Calculated properties

1. triclinic CaBr3 [P-1, no. 2], on the lattice of SrBr3: r2SCAN+SOC computed VBM–CBM gap 2.08 eV
2. RuTaCN [Amm2]: HISS computed VBM–CBM gap 0.00 eV
3. tetragonal Ti4Zn [I4/mmm, no. 139], -2.4% biaxial strain in the (100) plane: HSEsol computed VBM–CBM gap 0.00 eV
4. orthorhombic Ga3AlBP5 [Imm2, no. 44]: hybrid DFT (HSE06) computed VBM–CBM gap 1.47 eV
5. tetragonal BeCN2 [I-4m2, no. 119], +1% uniaxial strain along [001]: r2SCAN+D3(BJ) computed VBM–CBM gap 4.07 eV
6. Na2LiTlI4 [Cmmm], -1% biaxial strain in the (010) plane: hybrid DFT (HSE06) computed VBM–CBM gap 3.49 eV
7. tetragonal RuCo2Al3 [P4/mmm, no. 123]: WC computed VBM–CBM gap 0.00 eV
8. SrPt4Ag [F-43m]: MS-B86bl computed VBM–CBM gap 0.00 eV
9. B20 NiSi, -3% biaxial strain in the (001) plane, other dimensions held: hybrid DFT (HSE06) computed VBM–CBM gap 0.00 eV; vs experimental value: unstrained NiSi (Pnma): band gap = 0 eV (metallic, no gap)
10. rhombohedral ordered HgSe0.4Te0.6 [R3m, no. 160], +0.75% uniaxial strain along [1-100]: hybrid DFT (HSE06) computed VBM–CBM gap 0.00 eV
11. half-Heusler ScPdSb, +1.5% biaxial strain in the (001) plane, other dimensions held: HSE12 computed VBM–CBM gap 0.50 eV; vs experimental value: unstrained ScPdSb (F-43m): band gap = 0.23 eV
12. hexagonal RbBrF2 [P63/mmc, no. 194], +2% biaxial strain in the (0001) plane, other dimensions held: hybrid DFT (HSE06) computed VBM–CBM gap 4.65 eV